{"compound": "LiCuO2", "space_group": "P21/m", "method": "r2SCAN+U+rVV10", "energy of formation [eV per atom]": -1.2}
{"compound": "beta-Al2Te3", "method": "r2SCAN+D4", "bulk modulus [GPa]": 16}
{"compound": "Ca6HfO8", "space_group": "Fm-3m", "system": "neutral vacant oxygen site, O-rich regime", "method": "r2SCAN", "defect formation energy [eV]": 7.2}
{"compound": "Co3Ni", "space_group": "P4/nmm", "system": "(001) surface, slab: large", "method": "r2SCAN", "adsorption energy of H2O by r2SCAN [eV]": -0.55, "adsorption energy of NH3 by r2SCAN [eV]": -0.94, "adsorption energy of H2O less that of NH3 by r2SCAN [eV]": 0.39}
{"compound": "MgZnNiO3", "space_group": "P3m1", "method": "HSE06", "remark": "the magnetic order is undecided", "net moment [μB per atom]": 0.0}
{"compound": "LiNi16IrO18", "space_group": "P312", "system": "(11-24) surface plane, on: cation", "method": "r2SCAN+U", "remark": "with the H2O split", "adsorption energy of H2O on a metal or metalloid ion [eV]": -1.23, "adsorption energy of CO on a metal or metalloid ion less that of H2O [eV]": -2.11}
{"compound": "GaAl2N3", "space_group": "Cmc2_1", "method": "r2SCAN", "energy of formation [eV per atom]": -1.3}
{"compound": "Al3CrO6", "space_group": "R3", "method": "r2SCAN+U", "largest atomic moment [μB]": 2.42, "magnetisation [T]": 0.00, "lead of parallel spins over the best other order [meV per magnetic atom]": -2}
{"compound": "Sm2Mg2NiCuBi4", "space_group": "P3m1", "system": "(11-20) surface", "method": "r2SCAN", "remark": "on (11−20)", "barrier to splitting gaseous H2 in r2SCAN [eV]": 0}
{"compound": "Lu12Zr10GeSiO42", "space_group": "Cm", "system": "(011) surface", "method": "r2SCAN", "surface energy [J/m²]": 1.2}
{"compound": "Nb2O5", "space_group": "Pmmn", "method": "rev-vdW-DF2", "volume [Å³ per atom]": 14, "measured": "Nb2O5 (C2/c): volume 11.91 Å³/atom (diffraction)"}
{"compound": "In2Ga7Te9", "space_group": "C2/m", "method": "HSE06", "calculated least direct gap [eV]": 1.91}
{"compound": "RbZr2Ir3Pd2Al2As2", "space_group": "P-3m1", "method": "r2SCAN", "volume [Å³ per atom]": 19}
{"compound": "K13Ga19S32", "space_group": "P1", "method": "r2SCAN+rVV10", "net moment [μB per atom]": 0.0}
{"compound": "Zn2Ge3O8", "space_group": "Cc", "method": "r2SCAN", "energy of formation [eV per atom]": -1.7}
{"compound": "Cu2HgSnTe2S2", "space_group": "C2", "method": "the study of doping limits (r2SCAN+rVV10, against HSE06's band edges)", "n-type doping limit below the conduction-band bottom [eV]": 0.21, "p-type doping limit above the valence-band top [eV]": -0.02}
{"compound": "NiVTcO7", "space_group": "P-3", "system": "(0001) surface plane", "method": "r2SCAN+U+rVV10", "semilocal electron affinity [eV]": 6.54, "semilocal ionisation energy [eV]": 8.83}
{"compound": "CuAl2PN4", "space_group": "I-42m", "method": "DD-r2SCANH with spin-orbit coupling", "calculated band gap [eV]": 3.5}
{"compound": "Ba3TiO5", "space_group": "P4/ncc", "method": "r2SCAN+U", "shear modulus [GPa]": 36, "Young's modulus [GPa]": 88}
{"compound": "Er5Pd2Au", "space_group": "P4/ncc", "method": "r2SCAN", "energy of formation [eV per atom]": -0.8}
{"compound": "GaSiTe", "space_group": "P-3m1", "method": "r2SCAN+D4", "volume [Å³ per atom]": 27}
{"compound": "BeSiN2", "space_group": "P2_12_12_1", "method": "r2SCAN", "hole self-trapping energy [eV]": 0.43, "depth of the self-trapped hole's level [eV]": 1.61}
{"compound": "Nb12BeAl4BC6", "space_group": "P-6", "method": "r2SCAN", "lowest optical vibration at Γ [cm⁻¹]": -137, "highest vibration at Γ, without the longitudinal shift [cm⁻¹]": 659}
{"compound": "Sn9Sb6OSe2", "space_group": "P1", "system": "(001) surface plane", "method": "r2SCAN", "surface energy [J/m²]": 0.2}
{"compound": "CsAl5Sb4Te2", "space_group": "I-4m2", "method": "G0W0 from r2SCAN", "calculated band gap by G0W0 [eV]": 2.12}
{"compound": "La2Ti3O9", "space_group": "Cm", "system": "(110) surface plane", "method": "r2SCAN", "surface energy [J/m²]": 1.2}
{"compound": "ecandrewsite (ZnTiO3)", "method": "r2SCAN", "electron self-trapping energy [eV]": 0.51, "depth of the self-trapped electron's level [eV]": 1.30, "depth of the level of an electron self-trapped on Ti [eV]": 1.30}
{"compound": "MgSnP2", "space_group": "Pna2_1", "method": "r2SCAN", "energy of formation [eV per atom]": -0.4}
{"compound": "Ba8Bi3AsSe2", "space_group": "P2_1/m", "method": "r2SCAN", "density [g/cm³]": 5.48, "energy above competing phases [meV/atom]": 41, "cohesive energy [eV/atom]": 3.73}
{"compound": "Hf3CoIrCuInSb2", "space_group": "P3m1", "method": "HSE06", "calculated band gap [eV]": 1.0}
{"compound": "K2Ge2O3", "space_group": "I2_13", "method": "r2SCAN", "density [g/cm³]": 3.51, "energy above competing phases [meV/atom]": 57, "cohesive energy [eV/atom]": 4.17}
{"compound": "NaLiZnTe2", "space_group": "P3m1", "method": "r2SCAN", "net moment [μB per atom]": 0.0}